DFT results

As measured, Al2GaN3 (alloy, P63mc) has a band gap of 4.87 eV (film, optical transmittance and reflectance). According to HSE06@PBE, Al2GaN3 (space group I-4m2) has a calculated minimum vertical band gap of 4.564 eV. At the HSE03 level, AlFeLa2O6 (space group P4/mmm) shows a magnetic moment per atom of 0.50 μ_B/atom. At the WC level, FeB-type titanium monoboride (shear strain of +2.25% between the [001] and [010] directions) shows a density of states N(E) averaged over approximately EF ± 0.2 eV of 0.496 states/eV per atom. According to r²SCAN+D3(BJ), CuS (copper(II) sulfide) (space group P63mc) has a density of states N(E) averaged over approximately EF ± 0.2 eV of 0.734 states/eV per atom, a ⟨vF⟩ of 4.544 10⁵ m/s and a total energy with respect to the P63/mmc structure of 37.38 meV/atom. According to DFT-PBEsol, MgCaO2 (space group R-3m) has a cell volume per atom of 11.4 Å³/atom. Experimentally, GaSnSr (P63/mmc) has a volume of 27.91 Å³/atom (diffraction). At the DFT-PBEsol level, GaSnSr (space group P63/mmc) shows a cell volume per atom of 27.4 Å³/atom. According to DFT-PBE, La2Lu2Si3 (space group P-6m2) (under an applied pressure of 1.5 GPa) has a cell volume per atom of 29.7 Å³/atom. At the PET-OMat-S (machine-learned potential) level, W3MoGeSi7 (space group Imm2) (-1.2% biaxial strain in the (001) plane) shows a cell volume per atom of 13.6 Å³/atom. At the DFT-PBEsol level, MoSiC2 (space group P3m1) (P3m1 order with 12% unlike pairs) (remark: doubtful: it includes the strain energy of another functional's geometry) shows a ΔHf of 0.16 eV atom⁻¹. At the PBE+D3(BJ) level, cubic sodium selenoantimonate (space group I-43m) (-2.4% isotropic strain within the (001) plane) shows a ΔE vs. the undeformed cell of 4.027 meV/atom and an avg. in-plane stress (+ = tension) of -1.050 GPa. According to PBE+D3(BJ), As2Br2SbTa (space group P3m1) (under an applied pressure of 4 GPa) has an a of 3.478 Å, a lattice parameter c of 12.70 Å, a D_calc of 7.646 g/cm^3, an avg. NN distance rNN of 2.697 Å and an average distance from the Br site to its first coordination shell of 3.184 Å. At the r²SCAN+SOC level, alpha-cesium tin iodide (under uniaxial strain of -1.6% in the [001] direction) shows a ΔE vs. the undeformed cell of 1.676 meV/atom and an applied uniaxial stress (σ > 0 for tension) of -0.703 GPa. According to PET-MAD-S 1.6 (machine-learned potential), NaInO2 (sodium indate) (space group P3m1) (under an applied pressure of 4 GPa) has a cell volume per atom of 15.0 Å³/atom. According to DFT-r2SCAN, α-hafnium (-1.5% isotropic strain within the (10-10) plane) has a lowest zone-center optical phonon frequency (negative if imaginary) of 88.39 cm-1. According to DFT-PBEsol, NbTi3C4 (space group Pmmm) (-2.4% biaxial strain in the (001) plane) has a d_max from Ti to its first coordination shell of 2.176 Å and a perpendicular strain ε⊥ along the (001) normal of 1.409 %. At the vdW-DF-C09 level, TiTa2NbCo8 (space group P3m1) shows a magnetic moment per atom of 0.08 μ_B/atom. According to WC, BiMnSn (space group Fmmm) (-1.5% isotropic strain within the (010) plane) has a magnetic moment per atom of 1.00 μ_B/atom. According to DFT-PBE, HfO8Zr3 (space group P-4m2) (-3% axial strain along [001] at fixed cross-section) has a ΔE vs. the undeformed cell of 9.640 meV/atom and an applied uniaxial stress (σ > 0 for tension) of -9.283 GPa. At the PET-OMat-S (machine-learned potential) level, AsCr2Ga (space group P21) shows a ΔHf of 0.00 eV atom⁻¹. According to MACE-MPA-0 (machine-learned potential), tetragonal perovskite O3PbV has a lowest zone-center optical phonon frequency (negative if imaginary) of 107.6 cm-1. At the DFT (LDA) level, MoNbSi4TiV (space group Pmm2) (-1.2% isotropic strain within the (010) plane) shows a cell volume per atom of 14.0 Å³/atom. At the PBE0 level, O4SiSn (space group Cmmm) shows a calculated band gap Eg of 4.34 eV. At the GFN1-xTB (tight binding) level, GeSi4 (space group R3m) (+1.5% isotropic strain within the (0001) plane) shows a cell volume per atom of 22.9 Å³/atom. According to PET-OMAD-S (machine-learned potential), MoO8Ta2 (space group Cmmm) has a G_VRH of 73.07 GPa and a VRH Young's modulus of 197.4 GPa.